DFT results

In the lab, unstrained ZnO (P63mc) shows a volume of 11.90 Å³/atom (293 K, diffraction). At the Tersoff (force field) level, zinc(II) oxide ((10-10) biaxial strain, ε = -1%) shows a volume of 11.7 Å^3/atom.
At the SOGGA level, tetragonal SrLu2S2H4 (I4/mmm) shows a shear modulus (VRH average) of 59.25 GPa, an aggregate Young's modulus Y (VRH) of 142.4 GPa, a C11 of 164.8 GPa, a C12 of 36.72 GPa, a C13 of 46.27 GPa and a C33 of 130.0 GPa.
At the HSE12 level, hexagonal tungsten gallium carbide W2GaC (P6_3/mmc) (at 3 GPa) shows a density of states within about 0.2 eV of the Fermi energy of 0.378 states/eV per atom.
At the EAM (force field) level, TaMo5 (Cmmm) (+1% biaxial strain in the (001) plane) shows a strain energy of 4.107 meV per atom and a mean in-plane normal stress in the tension-positive convention of 4.048 GPa.
According to N12, Hg8S6SeTe (R3m) (remark: doubtful: it includes the strain energy of another functional's geometry) has an E_f of -0.09 eV/atom.
Experimentally, InPO4 (orthorhombic, Cmcm) has a band gap of 4.5 eV. According to DD-r²SCANH, tetragonal indium(III) phosphate (I-4) has a calculated band gap of 7.99 eV.
According to optPBE-vdW, monoclinic HgCPN (P2_1/m) has a CBM effective mass of 1.25 m_0.
At the B3PW91 level, RbMgInBr6 (P312) shows a calculated band gap of 4.31 eV.
At the PBEsol on HSE06 bands + spin-orbit coupling level, rhombohedral cadmium zinc selenide CdZnSe2 (R3m) ((0001) biaxial strain, ε = -1%) shows a μn (directional avg., T = 300 K) of 750.2 cm²/(V s), an electron mobility μn (avg. in strained plane, T = 300 K) of 735.5 cm²/(V s), a μe,⊥(300 K) along the strain-plane normal of 779.7 cm²/(V s), an isotropically averaged hole mobility (T = 300 K) of 75.61 cm²/(V s), a hole mobility at room temperature averaged over directions in the strained plane of 97.71 cm²/(V s) and a μh (300 K, perpendicular to the strained plane) of 31.41 cm²/(V s).
At the MS2 level, hexagonal molybdenum phosphide (+1.5% equibiaxial strain in (0001), other strain components zero) shows a density of states within about 0.2 eV of the Fermi energy of 0.422 states/eV per atom, an avg. Fermi velocity vF of 5.787 10⁵ m/s, a strain energy of 9.304 meV per atom and a mean in-plane normal stress in the tension-positive convention of 6.722 GPa.
At the HSE06 level, rhombohedral potassium lutetium thallium iodide K2LuTlI6 (R3) shows a calculated band gap of 4.09 eV.
According to r²SCAN+SOC, tetragonal Nb4Ni4SiGe3 (I4mm) has a volume of 14.1 Å^3/atom.